Calculated properties

B2 AlSc (space group Pm-3m, cubic) was studied in GGA-PBE, where its volume equals 19 Å³ per atom. NbRbF<sub>3</sub> (space group Pm-3m, cubic) (at a pressure of 4 GPa) was studied in PET-MAD-S 1.6 (machine-learned potential), where its volume equals 15 Å³ per atom. potassium hexachlorotungstate(IV) (K<sub>2</sub>WCl<sub>6</sub>) (space group Fm-3m, cubic) (ε<sub>biax</sub> = -0.5% in the (001) plane) was studied in r²SCAN, where its volume equals 26 Å³ per atom. WMoGe2Si2 (space group P4mm) was studied in GGA-PBE, where its volume equals 15 Å³ per atom. Al<sub>6</sub>Ti<sub>2</sub>Ta (space group C222, orthorhombic) was studied in PET-MAD-S 1.6 (machine-learned potential), where its volume equals 16 Å³ per atom. Within PET-OMAD-S (machine-learned potential), cubic perovskite BiAlO3 (space group Pm-3m) (at 2.5 GPa) is found to have a volume of 10 Å³ per atom. Within WC, Ni2CoSn (space group F-43m) (remark: not the ground state) is found to have a volume of 13 Å³ per atom. SnTaS<sub>4</sub> (space group P-3m1, trigonal) was studied in r²SCAN+D3(BJ), where its volume equals 21 Å³ per atom. B2 CdCa (space group Pm-3m, cubic) was studied in CHGNet 0.3.0 (machine-learned potential), where its volume equals 29 Å³ per atom. ZrTi3Si2Ge2 (space group Pmm2) (at 16 GPa) was studied in GGA-PBE, where its volume equals 15 Å³ per atom. TaMo<sub>3</sub>S<sub>6</sub>Se<sub>2</sub> (space group P3m1, trigonal) (ε<sub>biax</sub> = -4.5% in the (0001) plane) was studied in PBE+D3(BJ), where its volume equals 17 Å³ per atom. In the lab, Sn2Pt (Fm-3m) shows a volume of 22.19 Å³/atom (diffraction). fluorite-type Sn<sub>2</sub>Pt (space group Fm-3m, cubic) was studied in WC, where its volume equals 23 Å³ per atom. When NiTe (P63/mmc) is measured, the volume is 18.15 Å³/atom (diffraction). NiAs-type nickel(II) telluride (space group P6<sub>3</sub>/mmc, hexagonal) was studied in GGA-PBE, where its volume equals 19 Å³ per atom. Experiment gives Mg0.5Cd0.5 (Pmma) a volume of 21.31 Å³/atom (diffraction). ordered Mg<sub>0.5</sub>Cd<sub>0.5</sub> (space group Pm-3m, cubic) was studied in PET-OMat-S (machine-learned potential), where its volume equals 22 Å³ per atom. Within PET-OMat-S (machine-learned potential), Rh2Ni3Al10 (space group P4/mmm) is found to have a volume of 16 Å³ per atom. cesium silver bismuth bromide (Cs<sub>2</sub>AgBiBr<sub>6</sub>) (space group P4/mmm, tetragonal) was studied in GGA-PBEsol, where its volume equals 36 Å³ per atom. IGZO (InGaZnO<sub>4</sub>) (space group R3m, rhombohedral) (ε<sub>biax</sub> = -1.2% in the (0001) plane) was studied in SevenNet-l3i5 (machine-learned potential), where its volume equals 12 Å³ per atom. Within PET-OMat-S (machine-learned potential), CuLi (space group R-3m, rhombohedral) is found to have a volume of 13 Å³ per atom. Experimentally, GaAs (F-43m) has a volume of 22.59 Å³/atom (diffraction). wurtzite gallium arsenide (space group P6<sub>3</sub>mc, hexagonal) was studied in GFN1-xTB (tight binding), where its volume equals 24 Å³ per atom. SnAl<sub>4</sub>SiO<sub>10</sub> (space group Amm2, orthorhombic) was studied in GGA-PBEsol, where its volume equals 10 Å³ per atom. As measured, CdTe (F-43m) has a volume of 34.01 Å³/atom (diffraction). Within Stillinger-Weber (force field), wurtzite CdTe (space group P63mc) is found to have a volume of 34 Å³ per atom. Measurements on CO2 (Pa-3) find a volume of 14.82 Å³/atom (150 K, diffraction). carbon dioxide (CO<sub>2</sub>) (space group P6<sub>2</sub>22, hexagonal) was studied in PET-MAD-S 1.6+D3(BJ) (machine-learned potential), where its volume equals 8 Å³ per atom. Within r²SCAN, SrY (space group Cmmm) is found to have a volume of 41 Å³ per atom. In the lab, TiO2 (P42/mnm) shows a volume of 10.38 Å³/atom (diffraction). TiO2 (space group Pnma) was studied in GGA-PBE, where its volume equals 17 Å³ per atom.